Crystal & Space group & System & Functional & Remark & Result & lab value \\
\hline
Sn4Ge2Se3Te3 & Pm, No. 6 & neutral germanium vacancy (V_Ge) (next to 1 Se and 5 Te), supercell size: 24 atoms, reference: pure elements & MACE-MPA-0 (machine-learned potential) & - & E_f 0.13 eV & - \\
ordered Mg0.5Zn0.5Cl2 & P-4m2, No. 115 & aluminum-on-magnesium substitution (Al_Mg), on 1 of 4 sublattice sites & r2SCAN+D3(BJ) & - & lattice constant a 3.781 Å; length of lattice vector c 10.42 Å; average bond length at the dopant site (4 nearest neighbors) 2.401 Å; per-atom volume change ΔV/V_0 0.786 % & - \\
FeCo3 & Pm-3m, No. 221 & neutral iron vacancy (V_Fe), iron-rich, 32 atoms/cell & SevenNet-l3i5 (machine-learned potential) & - & E_f 1.87 eV & - \\
NaH & Fm-3m, No. 225 & (001) surface plane, 16.8 Å thick layer & WC & - & ionization potential (IP) 4.15 eV & - \\
ordered GaTe0.5Se0.5 & - & neutral gallium on the selenium site (Ga_Se) in a sheet, supercell size: 36 atoms & HSEsol & - & calculated widest band gap in the vicinity of the Fermi level 0.900 eV; total spin magnetic moment of the cell 1 μB; highest spin magnetic moment among all atomic sites 0.151 μB & - \\
rock-salt ScN & Fm-3m & - & GGA-PBEsol & - & Voigt–Reuss–Hill shear modulus 166.8 GPa; aggregate Young's modulus Y (VRH) 397.1 GPa; C11 428.3 GPa; C12 106.2 GPa; C44 170.8 GPa; Hill-averaged Poisson ratio 0.190 & - \\
BiScSb2Te6 & - & neutral tellurium vacancy (V_Te) (site 2 of 6) in a sheet, supercell size: 20 atoms & DFT-LDA & - & calculated widest band gap in the vicinity of the Fermi level 0.384 eV; calculated energy gap between occupied and unoccupied states 0.384 eV & - \\
TaNb2N3 & Amm2 & (010) surface, 5.9 Å film & GGA-PBEsol & - & avg. NN distance r_NN 2.102 Å; slab thickness between the outermost nuclei 4.245 Å; minimum nearest-neighbour distance 2.038 Å & - \\
Ga5P2As3 & Imm2 & (100) surface, 3.9 Å film & GGA-PBEsol & - & surface energy γ 0.61 J/m2 & - \\
Ga3P2As & I-4m2, No. 119 & (100) surface plane, 7.7 Å thick layer & HSE06@PBE & - & ionization potential (IP) 5.56 eV & - \\
CuNiCo4 & Cm, No. 8 & - & GGA-PBE & - & enthalpy of formation 0.05 eV/atom & - \\
MoW3Se4Te4 & P3m1, No. 156 & neutral tungsten vacancy (V_W) (next to 6 Se), supercell size: 36 atoms, reference: pure elements & GGA-PBEsol & doubtful: it includes the strain energy of another functional's geometry & E_f 4.66 eV & - \\
B2PN & P-4m2 & Si substituting for N, 1 in 8 & mBJ & - & calculated widest band gap in the vicinity of the Fermi level 1.189 eV; calculated energy gap between occupied and unoccupied states 0.000 eV & - \\
Ag & Fm-3m & (001) surface, 16.0 Å film & r²SCAN & doubtful: it includes the strain energy of another functional's geometry & surface energy γ 0.96 J/m2 & Ag (Fm-3m): mean surface energy = 1.13 J/m² (solid-vapor) \\
Pt3Rh & Pm-3m, No. 221 & - & PET-OMat-S (machine-learned potential) & - & V/N 15.2 Å3/atom & - \\
HfSeTe & P3m1, No. 156 & 2D sheet, 2 ML & rev-vdW-DF2 & - & cleavage energy 0.37 J/m2 & - \\
Li7Ag2N3 & R-3m & - & GGA-PBE & - & Voigt–Reuss–Hill shear modulus 37.93 GPa; aggregate Young's modulus Y (VRH) 94.85 GPa; C11 111.4 GPa; C12 29.83 GPa; C13 21.79 GPa; C33 220.9 GPa & - \\
Sn2HfS5Se & Cm, No. 8 & 2D sheet, 1L nanosheet & HSE06@PBE & - & electron affinity χ 5.26 eV & - \\
high quartz (SiO2) & - & - & GGA-PBEsol & - & V/N 14.0 Å3/atom & volume = 13.23 Å³/atom (diffraction) \\
CoFe & R-3m & (11-20) surface, 6.3 Å film & PET-OMat-S (machine-learned potential) & - & surface energy γ 2.45 J/m2 & - \\
ordered In0.5Ga0.5Se & - & 2D sheet & GGA-PBE & - & calculated widest band gap in the vicinity of the Fermi level 1.829 eV; calculated energy gap between occupied and unoccupied states 1.829 eV & - \\
ZrTiP2Cl2 & Pm & sheet, 3 layers & r2SCAN+rVV10 & - & calculated direct band gap 0.834 eV & - \\
beta-HgS & F-43m, No. 216 & - & GGA-PBEsol & - & calculated energy gap between occupied and unoccupied states 0.000 eV & - \\
Al3CuNiIr & P4mm, No. 99 & (110) surface plane, 8.4 Å thick layer & BLYP & - & calculated band gap 0.00 eV & - \\
WC-type NbN & - & - & GGA-PBEsol & - & enthalpy of formation -1.37 eV/atom & NbN (phase not stated): formation enthalpy = -59 kcal/mol (298 K) \\
Ti3Al & P63/mmc & (0001) surface, 9.2 Å film & GGA-PBE & - & E_vac − E_F 4.37 eV & - \\
Bi4Pt4Gd3La & P-43m, No. 215 & - & SevenNet-0+D3(BJ) (machine-learned potential) & - & enthalpy of formation -1.02 eV/atom & - \\
NiSe & P4/nmm, No. 129 & 2D sheet, 1L nanosheet & PBE+D3(BJ) & doubtful & density of states N(E) averaged over approximately E_F ± 0.2 eV 1.415 states/eV per atom & - \\
TaScO4 & I4_1md, No. 109 & - & GGA-PBEsol & - & conduction-band effective mass 0.88 m0 & - \\
A-type Sc2O3 & - & - & DFT-LDA & doubtful: it includes the strain energy of another functional's geometry & enthalpy of formation -3.85 eV/atom & Sc2O3 (Ia-3): formation enthalpy = -1910.6 kJ/mol \\
ordered Mg0.5Cd0.5Cl2 & C2/m, No. 12 & 2D sheet, 3 ML & HSE & - & calculated band gap 5.46 eV & - \\
Li4GeS2O2 & Cmcm, No. 63 & - & DFT-LDA & - & V/N 13.5 Å3/atom & - \\